{"formula": "CrV2CN2", "sg": "Fmmm", "case": "+1% equibiaxial strain in (001)", "xc": "HSE06 hybrid DFT", "calculated band-gap energy [eV]": 0.0}
{"formula": "wurtzite MgTe", "sg": "P63mc", "case": "-4.5% uniaxial strain along [11-20]", "xc": "AM05", "calculated band-gap energy [eV]": 2.3, "lab value": "unstrained MgTe (β, wurtzite, P63mc): band gap 3.49 eV (direct)"}
{"formula": "Sc5Ag4Zn", "sg": "P4/mmm", "case": "-3% [110] uniaxial strain", "xc": "HSE06 hybrid DFT", "calculated band-gap energy [eV]": 0.0}
{"formula": "VIn3O6", "sg": "R3", "case": "AFM, alternating (0001) planes", "xc": "DFT (PBEsol)", "calculated band-gap energy [eV]": 0.0}
{"formula": "BaScAgSe3", "sg": "P21/m", "case": "+1.6% biaxial strain in (001), no Poisson relaxation", "xc": "DFT (PBEsol)", "calculated band-gap energy [eV]": 0.6}
{"formula": "Ti4TaAl5", "sg": "P4/mmm", "case": "+1.6% biaxial strain in the (001) plane, other dimensions held", "xc": "DFT (PBEsol)", "calculated band-gap energy [eV]": 0.0}
{"formula": "C6H4BrNO3", "sg": "P21/c", "xc": "PBE0", "calculated band-gap energy [eV]": 3.2}
{"formula": "InN", "sg": "F-43m", "case": "at 5 GPa", "xc": "vdW-DF-C09", "calculated band-gap energy [eV]": 0.0, "lab value": "InN (zincblende, F-43m) at ambient pressure: band gap 0.61 eV (direct)"}
{"formula": "Rb4SiO4", "sg": "P-1", "case": "-2% uniaxial strain along [100]", "xc": "HSE06@PBE", "calculated band-gap energy [eV]": 4.4}
{"formula": "AuCuIn2", "sg": "P-6m2", "xc": "r2SCAN meta-GGA", "calculated band-gap energy [eV]": 0.0}
{"formula": "Ti3Sn", "sg": "Cmcm", "xc": "BEEF-vdW", "calculated band-gap energy [eV]": 0.0}
{"formula": "LaGdNi4Ga2", "sg": "P-6m2", "case": "at 8 GPa", "xc": "DFT (PBEsol)", "calculated band-gap energy [eV]": 0.0}
{"formula": "Co2Ni2GeSi", "sg": "P4mm", "case": "on the lattice of Pt2Ni2GeSi", "xc": "DFT-LDA", "calculated band-gap energy [eV]": 0.0}
{"formula": "In2Ga2PAs3", "sg": "F-43m", "xc": "DFT (PBEsol)", "calculated band-gap energy [eV]": 0.0}
{"formula": "Sr2CuN2O8", "sg": "C2/m", "xc": "r2SCAN meta-GGA", "remark": "doubtful: two programs disagree under PBEsol", "calculated band-gap energy [eV]": 1.0}
{"formula": "C4N5Se3", "sg": "P-1", "case": "-2% biaxial strain in the (001) plane", "xc": "HSE06+D3(BJ)", "calculated band-gap energy [eV]": 0.0}
{"formula": "Sc3Hf2TaCo6", "sg": "Cmmm", "case": "on the lattice of Sc3Hf2TaIr6", "xc": "HSE06 hybrid DFT", "calculated band-gap energy [eV]": 0.0}
{"formula": "Mg2MnPN4", "sg": "Fmm2", "xc": "HSE06 hybrid DFT", "calculated band-gap energy [eV]": 1.2}
{"formula": "TiMoMgC", "sg": "P63mc", "case": "in the TiMoInC lattice", "xc": "HISS", "calculated band-gap energy [eV]": 0.0}
{"formula": "HfZr3STe7", "sg": "P3m1", "case": "at 4.5 GPa", "xc": "rev-vdW-DF2", "calculated band-gap energy [eV]": 0.0}
{"formula": "Fe2CoAlC", "sg": "P4/mmm", "case": "at 1.5 GPa", "xc": "HSE06 hybrid DFT", "calculated band-gap energy [eV]": 0.0}
{"formula": "Sc3Ru2Ga", "sg": "P4/mmm", "xc": "HSE06 hybrid DFT", "calculated band-gap energy [eV]": 0.0}
{"formula": "BeCu2SiTeSe3", "sg": "P1", "case": "P1 order with 50% unlike pairs", "xc": "r2SCAN meta-GGA", "calculated band-gap energy [eV]": 0.0}
{"formula": "beta-silver gallium oxide", "case": "-0.5% equibiaxial strain in (100)", "xc": "HSE06 hybrid DFT", "calculated band-gap energy [eV]": 1.8, "lab value": "unstrained AgGaO2 (Pna21): band gap 2.2 eV (powder)"}
{"formula": "Tl4WO5", "sg": "I4", "xc": "DD-PBE0", "calculated band-gap energy [eV]": 2.7}
{"formula": "V3Ag2", "sg": "I4/mmm", "xc": "HISS", "calculated band-gap energy [eV]": 0.0}
{"formula": "Pt2Ni2AgRu3", "sg": "Amm2", "xc": "HSE06 hybrid DFT", "calculated band-gap energy [eV]": 0.0}
{"formula": "Ga4Si2TeSe", "sg": "I-4", "case": "at 4 GPa", "xc": "HSE12", "calculated band-gap energy [eV]": 1.6}
{"formula": "Al2InGaSe2S2", "sg": "Cm", "case": "Cm order with 0% unlike pairs", "xc": "r²SCAN+D4", "calculated band-gap energy [eV]": 1.8}
{"formula": "TiMnIrRu", "sg": "P-43m", "xc": "HSE06 hybrid DFT", "calculated band-gap energy [eV]": 0.0}
{"formula": "Pb3SiO5", "sg": "I4/mcm", "case": "in the Ba3SiO5 lattice", "xc": "r2SCAN meta-GGA", "calculated band-gap energy [eV]": 2.2}
{"formula": "ZrCu4Cd", "sg": "F-43m", "case": "in the ZrCu4Zn lattice", "xc": "HSE12", "calculated band-gap energy [eV]": 0.0}